DFT results

LDA gives Mg1 Na1 P1 (P63mc) (+2.25% (0001) biaxial strain) (remark: without LO-TO splitting) a top zone-centre optical mode of 341 1/cm.
MACE-MPA-0 (machine-learned potential) gives Si4 Ti2 W3 (C2/m) (remark: without LO-TO splitting) a top zone-centre optical mode of 382 1/cm.
PET-OMat-S (machine-learned potential) predicts that Co6 Ge1 Si1 (P4/mmm) (remark: without LO-TO splitting) has a top zone-centre optical mode of 311 1/cm.
CHGNet 0.3.0 (machine-learned potential) gives hcp Cd (P63/mmc) (-4.5% biaxial strain in the (10-10) plane, other dimensions held) (remark: without LO-TO splitting) a top zone-centre optical mode of 75 1/cm.
PBE+D3(BJ) gives MoSeTe (R3m) (+2.4% biaxial strain in the (0001) plane) (remark: without LO-TO splitting) a top zone-centre optical mode of 311 1/cm.
PET-OMAD-S (machine-learned potential) predicts that Mo1 Nb1 (Cmmm) (+1.5% [010]/[100] shear strain) (remark: without LO-TO splitting) has a top zone-centre optical mode of 236 1/cm.
SevenNet-l3i5 (machine-learned potential) predicts that Rh3Cu3Ni2 (R-3m) (remark: without LO-TO splitting) has a top zone-centre optical mode of 209 1/cm.
PBEsol predicts that wurtzite indium antimonide (remark: without LO-TO splitting) has a top zone-centre optical mode of 175 1/cm. In experiments on InSb (zincblende, F-43m), the highest zone-centre phonon is 179.6 cm⁻¹ (300 K, polarized micro-Raman).
PBEsol predicts that a 2D sheet of Al1 I2 Pd5 (-0.75% in-plane uniaxial strain perpendicular to the shortest lattice vector) (remark: without LO-TO splitting) has a top zone-centre optical mode of 264 1/cm.
PET-MAD-S 1.6 (machine-learned potential) predicts that diamond cubic silicon (remark: without LO-TO splitting) has a top zone-centre optical mode of 510 1/cm. Experimentally, it has a highest zone-centre phonon of 520.2 cm⁻¹ (diamond, single crystal, 298 K, Raman scattering).
SevenNet-0+D3(BJ) (machine-learned potential) gives Ag1 La1 Se1 Te1 (P21/c) (remark: without LO-TO splitting) a top zone-centre optical mode of 162 1/cm.
PET-OMAD-S+D3(BJ) (machine-learned potential) gives Ba1 Cd1 Cl2 F2 (R-3m) (remark: without LO-TO splitting) a top zone-centre optical mode of 334 1/cm.
r²SCAN predicts that As1 Ga2 P1 (P-4m2) (+1% biaxial strain in (100), no Poisson relaxation) (remark: without LO-TO splitting) has a top zone-centre optical mode of 359 1/cm.
MACE-MPA-0 (machine-learned potential) predicts that Cr1 Ge1 Nb1 O6 Sr1 (F-43m) (remark: without LO-TO splitting) has a top zone-centre optical mode of 847 1/cm.
MEAM (force field) predicts that B2 NiAl (Pm-3m) (+1% biaxial strain in the (001) plane) (remark: without LO-TO splitting) has a top zone-centre optical mode of 306 1/cm.
PBEsol gives Mg1 S4 Zn3 (P3m1) (-0.75% (0001) biaxial strain) (remark: without LO-TO splitting) a top zone-centre optical mode of 394 1/cm.